Calculated properties

GeClF3 (R3m) by HSE06 → calculated band gap 6.33 eV
BiCdO2I (Amm2) by HSE06+D3 → calculated band gap 2.70 eV; vs expt.: BiCdO2I (alloy, I4/mmm): band gap = 2.52 eV (nanostructure, optical absorption edge)
K2BeZnP2 (Pmmn) by HSE06 → calculated band gap 1.65 eV
NaSrAs (P-62m) by HSE06 → calculated band gap 1.60 eV
α-BaZn2As2 (Pnma) by HSE06 → calculated band gap 0.73 eV; vs expt.: BaZn2As2 (tetragonal ThCr2Si2-type (beta), I4/mmm): band gap = 0.23 eV (ceramic, four-probe dc conductivity)
BaHgO2 (R-3m) by HSE06 → calculated band gap 3.98 eV
Ga4AlAs5 (I-4) by HSE06 → calculated band gap 1.75 eV; vs expt.: Al0.2Ga0.8As (alloy, F-43m): band gap = 1.76 eV (film, low temperature, -400 mV bias, photocurrent onset)
AlOBr (Pmmn) by DD-r2SCANH with spin-orbit coupling → calculated band gap 7.05 eV
PbNiTeO6 (P312) by r2SCAN+U → calculated band gap 0.67 eV
BiCd2O2(PO4) (Cmc21) by r2SCAN → calculated band gap 3.32 eV
Ce2ThO6 (I4/mmm) by HSE06 → calculated band gap 3.47 eV
ZnScON (P3m1) by HSE06+D3 → calculated band gap 4.00 eV